DFT results

PtPdSi2 (Pm) was studied in PBEsol, where its cell volume per atom equals 14.7 Å3/atom.

Within PET-OMAD-S (machine-learned potential), CuS2 (Pa-3) is found to have a cell volume per atom of 15.5 Å3/atom. When it is measured, the volume is 16.17 Å³/atom (diffraction).

ordered K0.5Na0.5NbO3 (P4/mmm, tetragonal) was studied in PET-OMAD-S (machine-learned potential), where its cell volume per atom equals 12.5 Å3/atom.

Within PBEsol, Ga3PBi2 (Imm2, orthorhombic) is found to have a cell volume per atom of 27.3 Å3/atom.

ordered CuIn0.5Al0.5O2 (C2/m, monoclinic) was studied in PBE, where its cell volume per atom equals 12.3 Å3/atom.

Within PBE, In2GaAlP2As2 (Pm) is found to have a cell volume per atom of 24.9 Å3/atom.

Within rSCAN, TaMo2N3 (R32) is found to have a cell volume per atom of 10.3 Å3/atom.

Within PBE, AlI3O9 (P63, hexagonal) is found to have a cell volume per atom of 14.8 Å3/atom.

Within LDA, ordered Ba0.5Sr0.25Ca0.25TiO3 (Imm2, orthorhombic) is found to have a cell volume per atom of 11.9 Å3/atom.

Within PET-OMAD-S (machine-learned potential), ordered Hf0.75Zr0.25O2 (I-42m, tetragonal) is found to have a cell volume per atom of 10.9 Å3/atom.

indium (In) (I4/mmm, tetragonal) was studied in PBE, where its cell volume per atom equals 27.5 Å3/atom. When it is measured, the volume is 26.02 Å³/atom (diffraction).

anti-CdI2-type disilver fluoride was studied in r2SCAN, where its cell volume per atom equals 14.8 Å3/atom. As measured, Ag2F (P-3m1) has a volume of 14.56 Å³/atom (diffraction).

Within MACE-MPA-0+D3(BJ) (machine-learned potential), Cu3In2AlO6 (C2/m, monoclinic) is found to have a cell volume per atom of 12.6 Å3/atom.

Co3PtSi4 (R3, rhombohedral) was studied in GFN1-xTB (tight binding), where its cell volume per atom equals 12.6 Å3/atom.

Within LDA, GeC (P63/mmc) is found to have a cell volume per atom of 15.3 Å3/atom.

Within PBE+D3(BJ), NbSn2S3Se3 (P3m1) is found to have a cell volume per atom of 22.3 Å3/atom.

Within MACE-MPA-0 (machine-learned potential), CdGa4As4Se (R3m, rhombohedral) is found to have a cell volume per atom of 24.8 Å3/atom.

Within r2SCAN, ordered Cd0.5Hg0.5S0.5Te0.5 (P3m1, trigonal) is found to have a cell volume per atom of 30.4 Å3/atom.

Within PBEsol, BaMoS4 (I41/a) is found to have a cell volume per atom of 27.3 Å3/atom.

MgSn2Br6 (P-31m, trigonal) was studied in PBEsol, where its cell volume per atom equals 30.6 Å3/atom.

ordered Ba0.5Ca0.5TaO3 (Fm-3m, cubic) was studied in PBEsol, where its cell volume per atom equals 13.2 Å3/atom.

Within PBEsol, cristobalite-like germanium diselenide (I-42d, tetragonal) is found to have a cell volume per atom of 26.8 Å3/atom.

Within r2SCAN, Ni2Cu5 (C2/m) is found to have a cell volume per atom of 11.1 Å3/atom.

Ti4AgCu (P4/mmm, tetragonal) was studied in EAM (force field), where its cell volume per atom equals 16.8 Å3/atom.

Within PBEsol, zinc-blende GaSb (F-43m) is found to have a cell volume per atom of 28.5 Å3/atom.

Within r2SCAN, Ga2PAs (P3m1) is found to have a cell volume per atom of 21.5 Å3/atom.

CuInF4 (Cmmm, orthorhombic) was studied in BLYP, where its cell volume per atom equals 15.0 Å3/atom.

SnSi2Ge (P3m1) was studied in GFN1-xTB (tight binding), where its cell volume per atom equals 25.1 Å3/atom.

Within PBE, YInSc4Al4N10 (P-1, triclinic) is found to have a cell volume per atom of 10.9 Å3/atom.

disilicon dinitride oxide (Si2N2O) (Cmc21, orthorhombic) was studied in PET-OMat-S (machine-learned potential), where its cell volume per atom equals 12.2 Å3/atom. In experiments on Si2N2O (Cmc21), the volume is 11.82 Å³/atom (diffraction).

Within MACE-MPA-0+D3(BJ) (machine-learned potential), ordered Hf0.5Zr0.5BrCl3 (P1, triclinic) is found to have a cell volume per atom of 29.1 Å3/atom.

Within PET-OMAD-S (machine-learned potential), Hf5Zr (P-6m2) is found to have a cell volume per atom of 21.6 Å3/atom.